Simulation summary

CoMoN₂ (cobalt molybdenum nitride) (P6₃/mmc), double counting: following, bands: r2scan, kelvin: 600 / r2SCAN+DMFT at 600 K, paramagnetic, with an assumed rate for phonons / DMFT resistivity at 600 K 172 micro-ohm cm
LiAl₅S₈ (lithium aluminum sulfide) (F4̄3m) / DFT-r2SCAN / magnetic moment per atom 0.00 Bohr magnetons per atom
BaFeN₃ (barium iron nitride) (Cmcm) / DFT-r2SCAN / maximum on-site magnetic moment 2.45 μB / μ_0M_s 0.00 T / lowest energy among non-FM spin configurations, referenced to FM -416 meV per magnetic atom
Sn₆Cu₆Pb₃Sr₃Ba₆Sb₂S₃₂ (R3) / DFT-HSE06 / atomic volume 25.8 Å^3/atom
Cd2Nb2O7 (Fd-3m) / DFT-r2SCAN / shear modulus 86 GPa / Young modulus 221 GPa
RbCu₂VTe₄ (rubidium copper vanadium telluride) (Ama2), temperature: 600, bands: hse06, doping: 19 / Boltzmann transport at a constant relaxation time (r2SCAN's bands fitted to HSE06's, with spin-orbit coupling) / thermoelectric power from the band structure alone for 10¹⁹ electrons/cm³ at 600 K -517 μV/K / electron conductivity effective mass at 600 K and a carrier concentration of 10¹⁹ cm⁻³ 3.14 m_e / electron Fermi-surface complexity factor (carrier density 10¹⁹ cm⁻³, T = 600 K) 0.8 / maximum n-type power factor at 600 K (τ = 10 fs) 14.7 μW/(cm K²) / doping-optimised n-type power factor along the most favourable axis at 600 K for a 10 fs scattering time 27.0 μW/(cm K²) / n-type power factor anisotropy at 600 K (best-axis peak over worst-axis value at the same doping) 3.2
zinc-blende ZnS (F-43m), (110) surface / r2SCAN+rVV10 / IP 6.31 eV [experimental value: ionisation energy 7.5 eV ((110) face, photoemission)]
Ra₂YBiO₆ (radium yttrium bismuth oxide) (Fm3̄m), (111) facet / DFT-r2SCAN / surface energy 1.65 J/m2
Ac₂HPO₂ (Cmcm) / r2SCAN+D4 / magnetic moment per atom 0.00 Bohr magnetons per atom
NF₃ (I4̄3m) / rev-vdW-DF2 / atomic volume 16.2 Å^3/atom
Li3Zr3TiNi4In3Pb (R3m), temperature: 300, bands: hse06, carriers: electrons, doping: 19 / AMSET without the carriers' screening of phonons (r2SCAN's bands fitted to HSE06's, with spin-orbit coupling) / electron mobility at room temperature (AMSET) 126 cm²/Vs / second-best-axis μn at room temperature computed with AMSET 143 cm²/Vs / ratio of POP to total scattering rate for electrons in the pristine crystal at room temperature 96 % / polar optical phonon scattering rate of electrons in the pure crystal at room temperature 16.9 per ps / μn from AMSET at room temperature and 10¹⁹ electrons/cm³ 85 cm²/Vs / electrical conductivity at an electron concentration of 10¹⁹ cm⁻³ and 300 K (AMSET) 136 S/cm
TlCs₂As₃P₄ (Cc), gap: HSE06, wavelength: 589, thickness: 500 / an independent-particle absorption spectrum (r2SCAN+rVV10, shifted to HSE06's gap) / calculated absorption onset offset E_onset − Eg 0.16 eV / real refractive index (589 nm) 3.09 / birefringence at 589 nm 0.422
intermetallic LaPt (Cmcm) / DFT-r2SCAN / atomic volume 25.3 Å^3/atom
MgMnF₄ (magnesium manganese fluoride) (Cmmm), temperature: 300 / r2SCAN+U (remark: without scattering by spins) / lattice thermal conductivity along the most conductive direction at room temperature (BTE, r2SCAN+U) 13.25 W/(m K) / average lattice thermal conductivity of the isotopically pure crystal at room temperature (BTE, r2SCAN+U) 10.14 W/(m K) / κL along a at room temperature (BTE, r2SCAN+U) 7.62 W/(m K) / lattice thermal conductivity along the b axis at room temperature (BTE, r2SCAN+U) 9.47 W/(m K) / r²SCAN+U Boltzmann transport lattice thermal conductivity κ_lat along [001] at room temperature 13.25 W/(m K)
CaSrSb₂S₄F₂ (P2₁) / r2SCAN+rVV10 / E_f -1.97 eV per atom
InSnAsSe (P3m1) / r2SCAN+rVV10 with independent particles and HSE06's gap, where absorption reaches 1 per μm (remark: by direct transitions alone, 0.16 eV above the indirect gap) / photon energy at which the absorption coefficient reaches 1 μm⁻¹ 0.63 eV
K₂AgAlAs₂ (potassium silver aluminum arsenide) (Ibam) / DFT-HSE06 / calculated electronic band gap 1.91 eV
Y2AsBr2 (R-3m) / Meep, on r2SCAN / wire-grid PER at 193 nm 39.9 dB / optical transmission through the wire-grid polarizer (WGP) at 193 nm 26 %
NaScS₂ (sodium scandium sulfide) (R3̄m) / r2SCAN+rVV10 / calculated Eg^dir 2.81 eV
Nd₂PdSi₃ (neodymium palladium silicide) (P6/mmm) / DFT-r2SCAN / E_f -0.97 eV per atom
Cd2SiTe4 (I-4), start: r²SCAN / GW (G0W0@r2SCAN) / calculated electronic band gap 2.10 eV
CuIn₃S₄ (copper indium sulfide) (R3m) / DFT-r2SCAN / calculated Eg^dir 0.91 eV
Sr₃TeO₆ (P2₁/c), temperature: 300 / DFT-HSE06 / κL along the highest-κL direction (BTE, HSE06, 300 K) 2.17 W/(m K) / HSE06-BTE average κ_lat at room temperature with no isotope scattering 2.02 W/(m K) / fractional four-phonon scattering rate Γ4/Γ_tot of heat-carrying phonons at room temperature from the HSE06 Boltzmann transport equation (BTE) 16.7 % / Λ at κ_cum/κL = 0.5 (HSE06 phonon BTE, 300 K) 18.6 nm / κph(300 K) along a from HSE06 Boltzmann transport calculations 1.95 W/(m K) / lattice thermal conductivity along the b axis at room temperature from the Boltzmann transport equation with HSE06 1.94 W/(m K)
YAgSe₂ (yttrium silver selenide) (P3m1), temperature: 900, bands: hse06, carriers: holes, doping: 19 / perturbation theory (r2SCAN) / ion-clamped dielectric constant passed to AMSET 7.0